{"formula": "normal spinel Mg₂SnO₄", "xc": "r2SCAN meta-GGA", "volume per atom [Å^3/atom]": 11.2}
{"formula": "monoclinic V₃Ni₉Cu₄", "sg": "P2₁/m, No. 11", "xc": "r2SCAN meta-GGA", "total magnetic moment per atom [μB per atom]": 0.00}
{"formula": "monoclinic TmZrGa₄", "sg": "C2/m, No. 12", "xc": "r2SCAN meta-GGA", "volume per atom [Å^3/atom]": 18.3}
{"formula": "monoclinic Sb₂AsS₂", "sg": "C2/m, No. 12", "xc": "the study of doping limits (r²SCAN+rVV10, against HSE06's band edges)", "depth of the n-type pinning level below the bottom of the conduction band [eV]": 0.05, "p-type pinning level E_pin − E_VBM [eV]": -0.31}
{"formula": "tetragonal Be₂GeO₄", "sg": "I4̄2d, No. 122", "xc": "HSE06 hybrid DFT", "computed min. direct gap [eV]": 6.05, "computed E_g^SOC [eV]": 6.01, "mass per unit volume [g cm⁻³]": 4.25, "decomposition energy ΔE_d (compound minus competing phases) [meV atom⁻¹]": 74, "measured": "Be2GeO4 (R-3): density 3.868 g/cm³"}
{"formula": "Ac2SiF2", "sg": "P-3m1", "xc": "r²SCAN+rVV10", "total magnetic moment per atom [μB per atom]": 0.00}
{"formula": "trigonal Sr₆Mn₂TiGe₃O₁₈", "sg": "P3̄m1, No. 164", "case": "ion: H, by: interstitial, directions: 1", "xc": "a search for hops corrected in HSE06 (with a learned potential, which alone relaxed some or all structures)", "HSE06 diffusion barrier for interstitial hydrogen along the most favourable path [eV]": 0.31}
{"formula": "rhombohedral Sc₆NbTe₇I₇", "sg": "R32, No. 155", "xc": "r²SCAN+D4", "remark": "the magnetic order is undecided", "maximum on-site magnetic moment [μ_B]": 1.33, "spontaneous magnetization [T]": 0.03, "energy by which FM order is favored over the best competing order [meV per magnetic atom]": 0.0}
{"formula": "triclinic Sc₁₇Mo₃TcO₃₆", "sg": "P1, No. 1", "xc": "r2SCAN meta-GGA", "volume per atom [Å^3/atom]": 11.3}
{"formula": "MgIr2PtGaGe", "sg": "Pnma", "xc": "r2SCAN meta-GGA", "computed E_g [eV]": 0.00}
{"formula": "(110) W surface", "xc": "r2SCAN meta-GGA", "adsorption energy E_ads of O at the r2SCAN level [eV]": -1.86}
{"formula": "monoclinic SeO₂", "sg": "P2₁/c, No. 14", "xc": "vdW-DF-cx", "total magnetic moment per atom [μB per atom]": 0.00}
{"formula": "LaLuO3", "sg": "R-3", "xc": "HSE06 hybrid DFT", "computed E_g [eV]": 4.92, "measured": "LaLuO3 (perovskite, Pnma): optical gap 5.6 eV"}
{"formula": "(11̄1) triclinic Cs₈Pb₇HgBr₂₄ surface", "sg": "P1̄, No. 2", "xc": "r²SCAN+rVV10", "surface energy [J/m2]": 0.28}
{"formula": "monoclinic RuSi₂", "sg": "C2/m, No. 12", "xc": "r2SCAN meta-GGA", "transport spin polarization (negative if minority spins dominate) [%]": 0.00, "minimum directional plasma frequency [eV]": 1.01, "largest plasma energy ħω_p along any direction [eV]": 1.85, "electron mean free path–resistivity product λρ_0 [10⁻¹⁶ Ω m²]": 64.4, "ρλ along the best axis [10⁻¹⁶ Ω m²]": 40.4, "ρ × λ (worst-case axis) [10⁻¹⁶ Ω m²]": 119.8}
{"formula": "Ti3Os5Ge2", "sg": "I4/m", "xc": "r2SCAN meta-GGA", "mass per unit volume [g cm⁻³]": 14.50, "decomposition energy ΔE_d (compound minus competing phases) [meV atom⁻¹]": -4, "cohesive energy of the solid [eV per atom]": 6.76}
{"formula": "Ca2IrTaO6", "sg": "P21/c", "xc": "DFT (PBEsol)", "formation energy [eV per atom]": -2.50}
{"formula": "orthorhombic Hf₂S₃", "sg": "Fddd, No. 70", "xc": "r2SCAN meta-GGA", "total magnetic moment per atom [μB per atom]": 0.00}
{"formula": "GaAlAs2O8", "sg": "P-1", "xc": "r²SCAN's bands and phonons, by Fröhlich's formula", "larger of the electron and hole Fröhlich coupling constants, using r2SCAN phonons": 4.5}
{"formula": "tetragonal ThPd₄Pt₈", "sg": "I4/mmm, No. 139", "xc": "r2SCAN meta-GGA", "bulk modulus [GPa]": 205}
{"formula": "rhombohedral KTiO₂", "sg": "R3̄m, No. 166", "xc": "r2SCAN meta-GGA", "volume per atom [Å^3/atom]": 12.6}
{"formula": "monoclinic BaAl₂Te₄", "sg": "P2/m, No. 10", "xc": "r²SCAN+rVV10", "volume per atom [Å^3/atom]": 35.3, "measured": "BaAl2Te4 (P4/nbm): volume 34.77 Å³/atom (diffraction)"}
{"formula": "tetragonal CsCu₄Sb₃", "sg": "P4/mmm, No. 123", "xc": "r²SCAN+rVV10", "formation energy [eV per atom]": -0.06}
{"formula": "orthorhombic Mg₂ZnTeS₂", "sg": "Cmc2₁, No. 36", "case": "copper at the zinc position (Cu_Zn)", "xc": "the study of a defect (r²SCAN, against HSE06's band edges)", "ΔH_f of the defect at E_F = E_VBM + E_g/2 in its most favorable growth limit [eV]": 0.45}
{"formula": "orthorhombic NaAlP₂", "sg": "P2₁2₁2₁, No. 19", "xc": "HSE06 hybrid DFT", "volume per atom [Å^3/atom]": 22.7}
{"formula": "chalcopyrite ZnSnAs₂", "xc": "HSE06 hybrid DFT", "computed E_g [eV]": 0.70, "measured": "band gap 0.73 eV (chalcopyrite, at Γ)"}
{"formula": "orthorhombic Er₈Os₅Cu₃", "sg": "Pmm2, No. 25", "xc": "r2SCAN meta-GGA", "shear modulus [GPa]": 29, "elastic modulus (E) [GPa]": 78}
{"formula": "orthorhombic Ni₄IrN", "sg": "Cmmm, No. 65", "xc": "r2SCAN meta-GGA", "formation energy [eV per atom]": 0.12}
{"formula": "tetragonal CdIn₂GeN₄", "sg": "I4̄, No. 82", "xc": "HSE06 hybrid DFT", "computed min. direct gap [eV]": 0.98, "computed E_g^SOC [eV]": 0.98}
{"formula": "(100) orthorhombic Ta₂Pd₃Te₅ surface", "sg": "Pnma, No. 62", "case": "slab: large", "xc": "RPBE", "hydrogen adsorption energy calculated with the RPBE functional [eV]": 0.89, "RPBE E_ad(OOH) [eV]": 4.56, "energy of adsorption of H minus that of OOH using the Hammer–Hansen–Nørskov revised PBE (RPBE) functional [eV]": -3.67}
{"formula": "hexagonal YPt₂B", "sg": "P6₂22, No. 180", "xc": "r2SCAN meta-GGA", "mass per unit volume [g cm⁻³]": 12.50, "decomposition energy ΔE_d (compound minus competing phases) [meV atom⁻¹]": -83, "cohesive energy of the solid [eV per atom]": 6.52, "DOS at E_F [per eV per atom]": 0.20}
{"formula": "CsY3HfZr4N9", "sg": "P3m1", "xc": "r²SCAN+rVV10", "formation energy [eV per atom]": -1.87}